Computed values

According to r2SCAN50, CaZnSiGeN4 in I-4 has a theoretical direct band gap of 6.949 eV. According to EV93, monoclinic C4H4O2 in P2_1 ((001)-plane biaxial strain: +3%) has a theoretical direct band gap of 3.745 eV. In the lab, unstrained LiTaO3 (R3c) shows a smallest direct gap of 4.9 eV (298 K). According to PBEsol0, ferroelectric LiTaO3 in R3c (+1.12% shear strain between [0001] and [11-20]) has a theoretical direct band gap of 5.987 eV. According to HSE06, cubic LiCu3ZrTe4 (lithium copper zirconium telluride) in P-43m has a theoretical direct band gap of 2.697 eV and a median photon energy hν for optical transitions of 4.977 eV. As measured, unstrained Zn3V2O8 (Cmce) has a band gap of 2.96 eV (powder, UV-vis absorption edge with integrating sphere). According to GGA-PBEsol, Zn3V2O8 in R-3m (+2% biaxial strain in the (0001) plane) has a theoretical direct band gap of 2.808 eV. According to r²SCAN, trigonal Mg7PbS6Se2 in P3m1 has a theoretical direct band gap of 2.109 eV. According to N12-SX, trigonal Al2As3Ga4Sb3 in P3m1 (+3% biaxial strain parallel to (0001), zero out-of-plane strain) has a theoretical direct band gap of 0.195 eV. According to HSE06, rhombohedral As4In7Sb3 in R3 has a theoretical direct band gap of 0.302 eV and a directionally averaged hole effective mass (harmonic mean) of 0.051 m0. Experimentally, Cu2S3Si (Cc) has a band gap of 2.56 eV (powder). At the r2SCANh level, monoclinic Cu2S3Si shows a theoretical direct band gap of 2.426 eV. According to r2SCAN+D3(BJ), monoclinic Br6C6 in P2_1/c has a theoretical direct band gap of 2.534 eV. At the r²SCAN level, rhombohedral RbK4AuAs2 (rubidium potassium gold arsenide) in R-3m shows a theoretical direct band gap of 1.507 eV. According to GGA-PBEsol, rhombohedral Ca4ZnS5 (calcium zinc sulfide) in R-3m (at the lattice parameters of Ca4ZnSe5) has a theoretical direct band gap of 2.172 eV.